Simulation summary

Compound  Space group  Case  Theory  Volume [Å³/atom]  expt.
Ni2 Te3  R-3c, No. 167  -  r²SCAN  21.6  -
Ca3 Cd1 F8  Pm-3m, No. 221  -  r²SCAN  13.3  -
Nb2 Ta9 Tl1  P4/nmm, No. 129  treated as non-magnetic  r²SCAN  18.8  -
Mo1 O2  Pnma, No. 62  -  r²SCAN  10.8  Mo1 O2 (P21/c): volume = 10.96 Å³/atom (diffraction)
Cu1 Ge1 Ni6  Fm-3m, No. 225  -  r²SCAN  10.9  -
Ba3 Cl1 F5 Hf2 K2 O5  P4/nmm, No. 129  -  r²SCAN  17.4  -
Ga1 Ir2 O6  P4_2/mnm, No. 136  treated as non-magnetic  r²SCAN  10.4  -
O12 Pb3 Sc4  R3, No. 146  -  r²SCAN  12.4  -
CuPd7S8  P2/m  -  r²SCAN  17.3  -
Zn2NiRe2TeO14  P-31c  -  r2SCAN+rVV10  12.5  -
Cu1 Mn7 O40 Si16  P1, No. 1  -  r2SCAN+U  9.7  -
WP2  Cmc21  -  r2SCANh  14.7  volume = 14.64 Å³/atom (diffraction)